Computed values

XeF₄ [I4/m], at a pressure of 2 GPa | PET-OMAD-S+D3(BJ) (machine-learned potential) | V/N: 14.3 Å3/atom
SrBiFeNbO6 [R3] | mBEEF | V/N: 13.6 Å3/atom
AlCuRuZr [F4̄3m] | PBEsol | V/N: 15.1 Å3/atom
Zr₂CaSrO₆ [Pmn2₁] | SevenNet-0 (machine-learned potential) | V/N: 13.8 Å3/atom
CaCu2O3 [Pmmn], +0.5% biaxial strain in the (001) plane | PBEsol | V/N: 12.1 Å3/atom
Zn₂Hg₄S₃Te₃ [P3m1] | Stillinger-Weber (force field) | V/N: 27.4 Å3/atom
TiBa₃O₅ [P4̄3m] | HSE06 | V/N: 19.5 Å3/atom
Sn₂Al₂AgLiSe₈ [Imm2], +0.5% [001] uniaxial strain | PET-OMat-S (machine-learned potential) | V/N: 24.4 Å3/atom
ordered Hf₀.₂₅Zr₀.₇₅O₂ [P1], ε_biax = -0.75% in the (001) plane | r2SCAN | V/N: 11.2 Å3/atom
NiCo₂Nb₃Si₃ [P3m1], +1% [0001] uniaxial strain | PBEsol | V/N: 14.9 Å3/atom
Cu4In3Sn3Sb2 [R3m] | HSE06 | V/N: 22.2 Å3/atom
V₂HfC₂ [R3̄m], -1.5% [112̄0] uniaxial strain | r2SCAN | V/N: 11.5 Å3/atom
InAl3As2P2 [P3m1], -1.5% uniaxial strain along [11-20] | PET-OMAD-S (machine-learned potential) | V/N: 22.7 Å3/atom
monoclinic NbAlO₄ [C2/m], +0.75% [010] uniaxial strain | PBEsol | V/N: 11.8 Å3/atom
Au, ε_biax = +0.75% in the (111) plane | PET-OMAD-S (machine-learned potential) | V/N: 17.0 Å3/atom; vs experiment: unstrained Au (Fm-3m): volume = 16.88 Å³/atom (293 K, diffraction)
CdSn₂PbTe₄ [Pmm2] | PBEsol | V/N: 30.7 Å3/atom
MgSiO₃ [P2₁/c] | r²SCAN+D3(BJ) | V/N: 10.3 Å3/atom; vs experiment: MgSiO3 (Pbca): volume = 10.41 Å³/atom (diffraction)
Sn₂ZrHf₂Se₁₀ [P3̄m1], ε_biax = -2% in the (0001) plane | rev-vdW-DF2 | V/N: 24.9 Å3/atom
SiI₃F [Pnma], at a pressure of 4.5 GPa | r²SCAN+rVV10 | V/N: 29.0 Å3/atom
ordered TiS₁.₅Te₀.₅ [P3m1], at a pressure of 2 GPa | LDA+SOC | V/N: 18.5 Å3/atom
Cr₂Ta₃ [I4/mmm] | PBEsol | V/N: 15.0 Å3/atom
Ag₇PrO₁₂ [Im3̄] | SevenNet-l3i5 (machine-learned potential) | V/N: 12.8 Å3/atom
In₃AuPt₂Y₃ [P6̄2m] | SevenNet-l3i5 (machine-learned potential) | V/N: 22.5 Å3/atom
C₄H₄Cl₂HgN₂O [P2₁/c], at a pressure of 3 GPa | r²SCAN+D3(BJ) | V/N: 11.5 Å3/atom; vs experiment: C4H4Cl2HgN2O (P21/c) at ambient pressure: volume = 13.60 Å³/atom (295 K, diffraction)
ZnCaOS [Cmc2₁] | r2SCAN | V/N: 17.3 Å3/atom
MnSr₂O₃ [C2/c], ε_biax = +1% in the (001) plane | rigid-ion Morse (force field) (remark: not the ground state) | V/N: 16.2 Å3/atom
ordered Zr₀.₅Ti₀.₅Te₂ [P2/m], -1% [001] uniaxial strain | rev-vdW-DF2 | V/N: 28.0 Å3/atom
Cd3Hg2S4Te [Imm2] | HSE06 | V/N: 27.5 Å3/atom
Ni₃PtCa₂ [R3̄m] | MACE-MPA-0 (machine-learned potential) | V/N: 16.3 Å3/atom
Ag3InP2O8 [C2/m], +1.5% biaxial strain in the (001) plane | HSE06 | V/N: 12.9 Å3/atom
CoNi₄La [Cmmm] | PBEsol | V/N: 13.7 Å3/atom
Ga₃B₂SbN₃As₃ [P31m], at a pressure of 4.5 GPa | PBEsol | V/N: 14.1 Å3/atom